Simulation summary

orthorhombic Sb₂Te₃ (010) surface (Immm, #71), 9.4 Å film by PBEsol → work function 4.28 eV; vs experiment: Sb2Te3 (R-3m): work function = 4.45 eV
BN (P-6m2), sheet, 4 layers by rev-vdW-DF2 → theoretical band gap 4.29 eV; vs experiment: BN (P-6m2): optical gap = 5.83 eV (film, 1 layer, UV-vis absorption)
monoclinic HfO2 (P21/c), Cu substituting for Hf, 1 in 8 by PBEsol → net spin moment of the cell 1 μB, largest spin moment on one atom 0.385 μB
rhombohedral SnPbZrTiO₆ (R3m, #160) by LDA+U → volume 13.1 Å³/atom
monoclinic Ti₂GaSeS₂ (100) surface (C2, #5), 10.6 Å film by PBEsol → work function 3.91 eV
tetragonal Zr₂N (P4₂/mnm, #136), Sn substituting for Zr (Sn_Zr), 1 in 16 by MACE-MPA-0 (machine-learned potential) → substitution energy 2.64 eV
Sc6In2CN (Fm-3m), Cd substituting for In, 1 in 8 by PET-MAD-S 1.6 (machine-learned potential) → substitution energy 0.84 eV
cubic ZnCr₂Se₄ (Fd3̄m, #227), neutral missing Cr atom (V_Cr), 28-atom cell, from the pure elements by PBE → defect formation energy 2.87 eV
cubic WSi₃C₄ (P4̄3m, #215) by revPBE → density of states within about 0.4 eV of the Fermi level 0.522 states/eV per atom, energy of mixing from SiC and WC in the F-43m structure 327.0 meV/atom
hcp Cd (P63/mmc), (0001) surface, 22.6 Å film by PBE → density of states within about 0.2 eV of the Fermi level 0.216 states/eV per atom
trigonal MgCdSe₂ (112̄0) surface (P3m1, #156), 10.7 Å film by PBEsol → theoretical smallest direct gap 1.858 eV
rhombohedral In₅P₃As₂ (R3m, #160) by PET-MAD-S 1.6 (machine-learned potential) → shear modulus (Hill average) 27.33 GPa, Young's modulus (Hill average) 71.36 GPa, elastic constant C11 103.8 GPa, elastic constant C12 42.87 GPa, elastic constant C13 36.07 GPa, elastic constant C33 112.6 GPa
zinc-blende GaP (F-43m), (110) surface, 5.8 Å film by HSE06@PBE → theoretical smallest direct gap 1.544 eV; vs experiment: bulk GaP (F-43m): smallest direct gap = 2.76 eV (300 K)
InI, (001) film, about 12 Å thick, with Au for the outermost In by HSEsol → electron affinity 4.33 eV
orthorhombic GeSc₂SeTe₃ (010) surface (Imm2, #44), 8.6 Å film by r2SCAN → theoretical band gap 0.33 eV
orthorhombic LiCuHf₂Se₅ (Cmcm, #63) by PBEsol → theoretical band gap 0.22 eV
trigonal GaAlP₂ (112̄0) surface (P3m1, #156), 7.7 Å film by HSE06@PBE → ionization energy 6.13 eV
rhombohedral Sn₄GeSeTe₄ (112̄0) surface (R3m, #160), 4.4 Å film by PBE → mean distance to the nearest neighbour 2.869 Å, distance between the film's outermost nuclei 2.264 Å, shortest distance between two atoms 2.568 Å
orthorhombic BaCl₂ (010) surface, 4.7 Å film by PET-OMAD-S (machine-learned potential) → surface energy 0.18 J/m2
trigonal Sc₂InN₃ (101̄0) surface (P3̄m1, #164), 11.2 Å film by PBEsol → surface energy 2.92 J/m2
Mo4S3Te5 (Pm), As substituting for S (site 1 of 3), 1 in 6 by rev-vdW-DF2 → substitution energy 1.78 eV
Co3B (Pnma), (010) surface, 9.8 Å film by LDA (remark: doubtful: it includes the strain energy of another functional's geometry) → surface energy 3.81 J/m2
monoclinic MnSbS₂Br (010) surface (C2/m, #12), 5.7 Å film by PBEsol → electron affinity 4.48 eV
CsKRb2Zr2F12 (P3m1) by PBEsol (remark: doubtful) → hole mass (harmonic mean over directions) 7.189 m_e